Compound, Space group, System, Functional, Computed band gap [eV], experimental value
TaVC2, P3m1, lattice fixed to that of TaSiC2, WC, 0.00, -
Fe2Co3Pt3, P4mm, lattice fixed to that of Fe2Co3Ni3, PBEsol, 0.00, -
Fe3Co2Ni, P4/mmm, +1% uniaxial strain along [001], LDA, 0.00, -
Ge3N4, I-43d, -, PBEsol, 1.85, -
SrNbO3, P4/mbm, under uniaxial strain of +1.6% in the [001] direction, optB88-vdW, 0.00, -
CdS, P63mc, P = 0.5 GPa, WC, 0.93, CdS (hexagonal (greenockite)) at ambient pressure: band gap 2.42 eV (direct)
CdCl2, P42/nmc, -, r2SCAN+D3(BJ), 3.31, "CdCl2 (R-3m): band gap 6.4 eV (single crystal, near-normal-incidence reflectance)"
LuNbO4, P-4m2, lattice fixed to that of ScNbO4, PBE, 1.27, -
Sn3Ge3N8, Pm, -3% isotropic strain within the (001) plane, PBE0@PBE, 2.76, -
CoGe, F-43m, -, LAK, 0.00, "CoGe (P213): band gap 0 eV (metallic, no gap)"
MoPdSi2, P21, -, HSE06, 0.00, -
HfZrS4, P-3m1, -, PBE0@PBE, 2.33, -